First-principles data

r2SCAN predicts that tetragonal Pb2Ru (space group I4/mcm) has a volume per atom of 21.8 Å³ per atom.
MACE-MPA-0+D3(BJ) (machine-learned potential) predicts that hexagonal BiNSr3 (space group P63/mmc) has a volume per atom of 28.7 Å³ per atom.
PET-OMat-S (machine-learned potential) gives monoclinic AlAs4Ga5NP (space group Cm) a volume per atom of 20.9 Å³ per atom.
PBEsol gives VO2 (space group I4/m) a volume per atom of 11.7 Å³ per atom. In experiments on VO2 (P21/c), the volume is 9.84 Å³/atom (diffraction).
PET-OMat-S (machine-learned potential) predicts that orthorhombic FeIn6Os (space group Pmn21) has a volume per atom of 22.4 Å³ per atom.
r2SCAN predicts that tetragonal Ni2ScZn (space group P4/mmm) has a volume per atom of 13.6 Å³ per atom.
r2SCAN predicts that tetragonal Cd2Hg4Mg2Se5Te3 (space group I4mm) has a volume per atom of 24.9 Å³ per atom.
r2SCAN gives Nb3WCN3 (space group P3m1) a volume per atom of 10.8 Å³ per atom.